DFT results

At the HSEsol level, B1 La1 S3 in Pna21 shows a calculated band gap of 3.35 eV. Measurements on it find a band gap of 2.9 eV (powder, diffuse reflectance). According to DFT (r2SCAN), Cl5 Cu1 Rb3 in C2/c (remark: the magnetic order is undecided) has a net magnetic moment μ of 0.11 Bohr magnetons per atom. At the r2SCAN+rVV10 level, Al1 Mn3 O8 Tl1 in R-3m (remark: the magnetic order is undecided) shows a largest atomic magnetic moment of 2.55 Bohr magnetons, a saturation magnetic polarisation J_s of 0.57 T and a magnetic energy difference ΔE = E_other − E_FM (lowest-energy other order) of 0.0 meV per magnetic atom. According to an optimally tuned hybrid (PBE-based, with a spin-orbit correction), CsLiAs2O6 in P1 has a calculated E_g^dir − E_g (optimally tuned hybrid) of 0.21 eV. At the DFT (PBE) level, As2 Ba1 Cs5 I1 in Cccm shows a net magnetic moment μ of 0.00 Bohr magnetons per atom. According to DFT (PBE), Gd1 Mn1 Si1 in P4/nmm has a net magnetic moment μ of 1.78 Bohr magnetons per atom. Measurements on it find a saturation moment per atom of 1.7 μB (PbFCl type, 77 K, magnetisation). According to r2SCAN+rVV10, Mg3 S2 Te1 in Imm2 has an E_f of -1.41 eV/atom. According to HSE06+D3, PtBr2 in C2/m has a calculated band gap of 1.99 eV. At the DFT (r2SCAN) level, Co1 Sc2 Sn6 in Cmmm shows a shear modulus μ of 43 GPa and a Young's modulus of 109 GPa. According to r2SCAN+U, FeIn2GaO6 in P-6m2 has a largest atomic magnetic moment of 3.83 Bohr magnetons, a saturation magnetic polarisation J_s of 0.00 T and a magnetic energy difference ΔE = E_other − E_FM (lowest-energy other order) of -191 meV per magnetic atom. At the HSEsol level, Cs2AgTaS4 in Fddd shows a calculated direct gap E_g^dir of 3.35 eV, a calculated electronic band gap E_g with SOC included of 3.14 eV, a volumetric mass density of 4.50 g/cm³ and a formation energy ΔE_cp relative to the most competing phases of 17 meV per atom. At the the learned potential PET-MAD, at its own relaxed structure and not DFT's level, CsZnSb2 in I4/mmm shows an equilibrium volume predicted by a machine-learned interatomic potential of 34.47 Å³ per atom, a MLIP formation energy of the MLIP-relaxed structure of -0.349 eV/atom and an E_hull (ML potential only, no DFT relaxation) of 57 meV per atom. According to DFT (PBE), F6 Na1 Rb1 Si1 in F-43m has a volumetric mass density of 2.96 g/cm³, a formation energy ΔE_cp relative to the most competing phases of 33 meV per atom and a cohesive energy of 4.57 eV/atom. According to r2SCAN+rVV10, Br2 S2 Tc1 Ti1 in Imm2 has a net magnetic moment μ of 0.00 Bohr magnetons per atom. According to DFT (r2SCAN), F25 Fe5 Mn1 Zr2 in Pmm2 has an atomic volume of 15.6 Å³ per atom. According to r2SCAN+rVV10, AcBiFe2O6 in Cm has an E_f of -2.19 eV/atom. According to DFT (PBE), B4 Ir3 Re1 Y2 in C2 has a net magnetic moment μ of 0.00 Bohr magnetons per atom. At the hybrid DFT (HSE06) level, Ba3 Cu2 Li4 S6 in I4/mmm shows a calculated band gap of 1.76 eV. According to DFT (PBE), B1 Be2 Mo1 in R-3m has an atomic volume of 9.0 Å³ per atom. According to DFT (r2SCAN), Fe2 P2 U1 in I4/mmm has a volumetric mass density of 9.60 g/cm³, a formation energy ΔE_cp relative to the most competing phases of -10 meV per atom, a cohesive energy of 5.06 eV/atom and a DOS at the Fermi level of 0.72 per eV per atom. At the hybrid DFT (HSE06) level, RhSbSe2S in Pnma shows a calculated band gap of 1.18 eV. According to BEEF-vdW against the same mixture, B4 Hf2 N1 Nb1 in P63/mmc (compare: mixture) has an E(compound) − E(competing-phase mixture) in BEEF-vdW of 18 meV per atom. At the r2SCAN+U level, Fe1 Na2 Ni1 O4 in P2/m shows an atomic volume of 10.3 Å³ per atom. At the r2SCAN+U level, Cr1 O6 Ru1 Sr2 in I4/m shows a net magnetic moment μ of 0.00 Bohr magnetons per atom.